First-principles data

At the GW (G₀W₀@LDA) level, trigonal Sr3SiSe (P3m1, no. 156) (2 GPa) shows a computed smallest direct gap of 1.127 eV.
At the DFT (LDA) level, rhombohedral Cd2PI (R3m, no. 160) (-1% (0001) biaxial strain) (remark: doubtful: the gap is so narrow that the bands may be crossed or inverted) shows a computed smallest direct gap of 0.029 eV.
At the DFT-HSE06 level, trigonal lanthanum scandium nitride (LaSc2N3) (P-3m1, no. 164) (remark: doubtful: the step to a band edge, which was taken from another method's bands, may not hold here) shows a computed smallest direct gap of 1.004 eV.
In experiments on unstrained SnS2 (CdI2 type, P-3m1), the smallest direct gap is 2.88 eV (single crystal, forbidden direct transitions, optical absorption). According to HSE06@PBE, 2H-SnS2 (-2.4% biaxial (0001) strain at constant perpendicular cell length) has a computed smallest direct gap of 2.731 eV.
According to HSE06@PBE, tetragonal LaOF (P4/nmm) (-3.6% uniaxial strain along [110], other dimensions held) has a computed smallest direct gap of 7.071 eV.
According to TPSS, Li3BiO4 (Pmn21) has a computed smallest direct gap of 1.514 eV.
Experiment gives unstrained ZnSe0.5Te0.5 (alloy, F-43m) a band gap of 2.12 eV. At the HSE06@PBE level, tetragonal ordered ZnSe0.5Te0.5 (P-4m2, no. 115) (under uniaxial strain of +2% in the [110] direction) shows a computed smallest direct gap of 1.641 eV.
At the rVV10 level, monoclinic ordered Sn0.125Ge0.875S (Cm, no. 8) (lattice parameters set to SnGe7Se8 values) shows a computed smallest direct gap of 1.447 eV.
At the PBE0@PBE level, monoclinic SnGe3HfSiN8 (Pm, no. 6) (under uniaxial strain of +1.5% in the [100] direction, other dimensions fixed) shows a computed smallest direct gap of 3.384 eV.
According to HSE03, macedonite (PbTiO3) (+1.6% (001) biaxial strain) has a computed smallest direct gap of 2.931 eV.
Measurements on GaN (P63mc) find a band gap of 3.39 eV (bulk). According to WC, wurtzite GaN has a computed smallest direct gap of 1.865 eV.
According to DFT (LDA), tetragonal sodium scandium oxide (NaScO2) (I41/amd, no. 141) (1.5 GPa) has a computed smallest direct gap of 3.422 eV.
According to HSE06+D3(BJ)-ATM, orthorhombic strontium titanium tin oxide (Sr2TiSnO6) (Pmm2, no. 25) has a computed smallest direct gap of 4.428 eV.
At the r2SCAN0 level, niningerite (MgS) (2.5 GPa) shows a computed smallest direct gap of 6.277 eV.
According to DFT-r2SCAN, KNaI2 (R-3m) (+1.5% biaxial strain in the (0001) plane) has a computed smallest direct gap of 4.375 eV.
At the DFT-r2SCAN level, tetragonal Ca2LaCP (P4mm, no. 99) (-0.75% (001) biaxial strain) (remark: doubtful: the gap is so narrow that the bands may be crossed or inverted) shows a computed smallest direct gap of 0.831 eV.
At the DFT-PBE level, tetragonal ordered ZnS0.5Te0.5 (P-4m2, no. 115) (-2% (001) biaxial strain) shows a computed smallest direct gap of 0.844 eV.
In the lab, BaSnO3 (Pm-3m) shows a smallest direct gap of 3.5 eV (single crystal, onset of direct absorption, approximate, ellipsometry). According to r2SCAN+D3(BJ), cubic BaSnO3 (Pm-3m, no. 221) has a computed smallest direct gap of 1.560 eV.
As measured, unstrained SiC (cubic, F-43m) has a smallest direct gap of 6.0 eV (300 K). According to GFN1-xTB (tight binding), 27R-SiC (under uniaxial strain of -1.6% in the [11-20] direction) has a computed smallest direct gap of 3.070 eV.
At the HSE06@PBE level, Ga5AlN6 (P3m1) (-1.5% biaxial strain in the (0001) plane) shows a computed smallest direct gap of 3.539 eV.
In experiments on GaAs (F-43m), the band gap is 1.42 eV (300 K, bulk). According to HSE06@PBE, zinc-blende GaAs (F-43m, no. 216) has a computed smallest direct gap of 0.864 eV.
In the lab, SrHfO3 (Pnma) shows a band gap of 6.1 eV (film, spectroscopic ellipsometry). At the DFT-PBE level, SrHfO3 (R3m) (at 10 GPa) shows a computed smallest direct gap of 3.996 eV.
As measured, GaAs0.5P0.5 (alloy, F-43m) has a smallest direct gap of 2.04 eV (polycrystal, 1e+17 carriers per cm³, 300 K, electroreflectance). At the PBE0@PBE level, CuAu-ordered GaAs0.5P0.5 (+3% (001) biaxial strain) shows a computed smallest direct gap of 1.741 eV.
At the HSE06@PBE level, monoclinic ordered GeS0.25Se0.75 (P21, no. 4) (under uniaxial strain of +2.4% in the [010] direction, other dimensions fixed) shows a computed smallest direct gap of 1.614 eV.
According to HSE06@PBE, SnZrSe4 (I-4) has a computed smallest direct gap of 2.084 eV.
At the GW (G₀W₀@PBE) level, hexagonal NaZnCO3F (P-6m2, no. 187) shows a computed smallest direct gap of 4.556 eV.
According to PBE0, trigonal Y2NAs (P3m1, no. 156) (lattice parameters set to La2NAs values) has a computed smallest direct gap of 2.099 eV.
According to DFT-HSE06, tetragonal scandium yttrium aluminum nitride (Sc2YAlN4) (P4/mmm, no. 123) has a computed smallest direct gap of 1.154 eV.
According to GW (G₀W₀@PBEsol), tetragonal lanthanum tantalum oxide (LaTaO4) (P-4m2, no. 115) has a computed smallest direct gap of 3.950 eV.
According to HSE06@PBE, InGa3Al2N6 (Pm) (-1% uniaxial strain along [010]) has a computed smallest direct gap of 2.644 eV.
According to DFT-r2SCAN, Sc2In2AlN5 (R3m) has a computed smallest direct gap of 2.030 eV.
According to HSE06@PBE, monoclinic magnesium tin zinc oxide (Mg4SnZnO6) (P2/m, no. 10) (6 GPa) has a computed smallest direct gap of 1.720 eV.